Computed values

PW91 gives Zr3CN (R3m, No. 160) (remark: doubtful: it includes the strain energy of another functional's geometry) a formation energy of -1.24 eV/atom.
DFT (r2SCAN) gives ZrW3N4 (Pm-3m) a formation energy of -0.28 eV/atom.
DFT (r2SCAN) predicts that ScAlNAs (P3m1, No. 156) has a formation energy of -1.22 eV/atom.
DFT (r2SCAN) gives Sr2PdO3 (Immm, No. 71) a formation energy of -2.32 eV/atom.
PET-OMAD-S (machine-learned potential) gives HfTaC (R3m, No. 160) a formation energy of -0.64 eV/atom.
PET-OMat-S (machine-learned potential) predicts that TiMoVC2 (R3m, No. 160) has a formation energy of -0.51 eV/atom.
DFT-LDA predicts that RuIr (P-3m1, No. 164) has a formation energy of -0.02 eV/atom.
DFT (r2SCAN) gives WMoCV (P3m1) a formation energy of 0.20 eV/atom.
DFT (PBEsol) gives Ag2Ga3 (P-3m1) a formation energy of 0.04 eV/atom.
DFT (PBEsol) gives LaPb3 (Pm-3m, No. 221) a formation energy of -0.49 eV/atom. As measured, it has a formation enthalpy of -229 kJ/mol (give or take 0.022, at 300 K, by direct isoperibol calorimetry).
DFT (PBE) predicts that GaIn2 (Fm-3m, No. 225) has a formation energy of 0.03 eV/atom.
PET-OMAD-S (machine-learned potential) gives Cu2As (P4/nmm) a formation energy of 0.01 eV/atom.
rSCAN gives KSnP (P6_3/mmc, No. 194) (remark: doubtful: it includes the strain energy of another functional's geometry) a formation energy of -0.11 eV/atom.
MACE-MPA-0 (machine-learned potential) predicts that WTaCuAl5 (P4/mmm) has a formation energy of -0.16 eV/atom.
DFT (r2SCAN) predicts that L12 Ni3Ge has a formation energy of -0.26 eV/atom. In the lab, it shows a formation enthalpy of -117 kJ/mol, or -0.303 eV/atom.
revPBE gives Cu3LaAl2O6 (C2/m) (remark: doubtful: it includes the strain energy of another functional's geometry) a formation energy of -1.83 eV/atom.